DFT results

rev-vdW-DF2 run on GaP in P-6m2, hexagonal finished: ΔEf = 0.04 eV atom⁻¹ [measured: GaP (cubic, F-43m): formation enthalpy = -102 kJ/mol, or -0.529 eV/atom]
DFT-LDA run on B1 NaF finished: cell volume per atom = 11.6 Å³/atom [measured: volume = 12.44 Å³/atom (303 K, diffraction)]
GFN1-xTB (tight binding) run on InGaAlAs3 in P3m1, trigonal finished: cell volume per atom = 23.8 Å³/atom
DFT-LDA run on Sb2Ge2Se2S3 in P3m1 finished: cell volume per atom = 22.0 Å³/atom
GW (G0W0@PBE) run on SnGe3Se4 in Pm, monoclinic finished: calculated energy gap = 0.82 eV
DFT (PBE) run on tetragonal Cu2HgI4, uniaxial [110] strain of +1.2% finished: directionally averaged hole effective mass (harmonic mean) = 0.462 m0, E_strained − E_unstrained = 0.390 meV/atom, uniaxial stress σ (positive in tension) = 0.328 GPa
r2SCAN meta-GGA run on Ba3SnTi2O9 in P4/mmm, tetragonal, under 15 GPa finished: me* = 0.65 m0
DFT-LDA run on MnCoNi6 in P4/mmm, tetragonal finished: average DOS within approximately ±0.2 eV of the Fermi level = 1.313 states/eV per atom, DOS spin polarization near EF = -57.34 %, maximum spin magnetic moment on a single atom = 3.120 μB
GW (G0W0@PBE) run on Ge4Se3Te in Pm, -2% biaxial strain in the (001) plane finished: calculated minimum direct band gap = 0.954 eV
DFT (PBEsol) run on ilmenite-type LiAsO3, +1.6% equibiaxial strain in (0001) finished: calculated minimum direct band gap = 3.476 eV
DFT (PBE) run on LiCrAsBr in P3m1, trigonal, same cell size and shape as LiCrAsI finished: calculated energy gap = 0.53 eV
MS2 run on NiSbS3, two-dimensional crystal (remark: doubtful: a missing or small moment may come from starting with too little spin, or none) finished: EA = 4.67 eV
rigid-ion Morse (force field) run on Zn4GeSiO8 in I-4, tetragonal, uniaxial [001] strain of -0.75% finished: E_strained − E_unstrained = 0.138 meV/atom, uniaxial stress σ (positive in tension) = -0.499 GPa
SevenNet-0 (machine-learned potential) run on cubic ZrO2, under 10 GPa finished: cell volume per atom = 10.9 Å³/atom [measured: ZrO2 (Fm-3m) at ambient pressure: volume = 10.99 Å³/atom (diffraction)]
PET-OMat-S (machine-learned potential) run on cubic CsCdCl3 in Pm-3m, cubic finished: modulus of rigidity (Hill average) = 14.25 GPa, modulus of elasticity (Hill average) = 36.72 GPa, polycrystalline Poisson's ratio ν (Hill average) = 0.288, longitudinal wave velocity of the polycrystalline aggregate = 3.525 km s⁻¹, transverse sound velocity vt of the polycrystalline aggregate = 1.923 km s⁻¹, Debye temperature from elastic constants = 204.8 K
LAK run on Hf3ZrCN3 in Pmm2, orthorhombic (remark: doubtful: it includes the strain energy of another functional's geometry) finished: ΔEf = -1.66 eV atom⁻¹
PET-OMAD-S (machine-learned potential) run on Hf2TiN3 in C2/m, +1.2% uniaxial strain along [001] finished: E_strained − E_unstrained = 1.722 meV/atom, uniaxial stress σ (positive in tension) = 4.199 GPa
rVV10 run on NbVMo2S8 in P-6m2, hexagonal finished: ΔEf = -1.01 eV atom⁻¹
PET-OMat-S (machine-learned potential) run on FePtCo in P3m1, trigonal finished: ΔEf = -0.02 eV atom⁻¹
PBE+U run on Sr3VSn2O9 in C2/c finished: ΔEf = -2.71 eV atom⁻¹
MACE-MPA-0 (machine-learned potential) run on zinc-blende ZnSe, +3% biaxial (001) strain at constant perpendicular cell length finished: lowest q = 0 optical phonon frequency ν_opt (minus sign if imaginary) = 169.5 cm^-1
DFT (PBEsol) run on CsHfF3 in Pm-3m, cubic finished: calculated energy gap = 0.00 eV
GLLB-SC run on Sn2Ge2Se5S3, sheet, -1.2% biaxial strain in its plane finished: directionally averaged hole effective mass (harmonic mean) = 0.376 m0
DFT (PBE) run on Ni5Ga3Ge2 in Cmcm, orthorhombic finished: net spin moment = 0.00 Bohr magnetons per atom
DFT (PBE) run on B1 TaC, under 7.5 GPa (remark: without LO-TO splitting) finished: highest-frequency Γ mode without LO–TO splitting = 564 cm^-1
SevenNet-0 (machine-learned potential) run on Hf2TaNbN4 in Pmm2, orthorhombic finished: ΔEf = -1.43 eV atom⁻¹
DFT (PBE) run on Ti3HfCN3 in R3m, rhombohedral, +1% equibiaxial strain in (0001) finished: average DOS within approximately ±0.2 eV of the Fermi level = 0.364 states/eV per atom, E_strained − E_unstrained = 3.265 meV/atom, average in-plane stress (tensile positive) = 5.196 GPa
PET-OMat-S (machine-learned potential) run on Ti3Ta5C4 in P3m1, trigonal, -1% equibiaxial strain in (0001) finished: cell volume per atom = 13.3 Å³/atom
PBE+D3(BJ) run on NaHHf2O5 in Cm, monoclinic finished: me* = 0.61 m0
rev-vdW-DF2 run on B2 SiRu finished: average DOS within approximately ±0.2 eV of the Fermi level = 0.115 states/eV per atom, modulus of rigidity (Hill average) = 108.8 GPa, modulus of elasticity (Hill average) = 286.3 GPa, stiffness matrix element C11 = 511.5 GPa, stiffness matrix element C12 = 133.6 GPa, stiffness matrix element C44 = 73.86 GPa
DFT-LDA run on MgZnHf2O6 in R3, rhombohedral finished: calculated energy gap = 4.58 eV
r2SCAN meta-GGA run on BaPbTi2O6 in Pmm2, orthorhombic, +1.5% equibiaxial strain in (100) (remark: doubtful: it relaxed to a cell whose proportions differ from the given one's by over 8%) finished: E_strained − E_unstrained = 2.909 meV/atom, average in-plane stress (tensile positive) = 2.522 GPa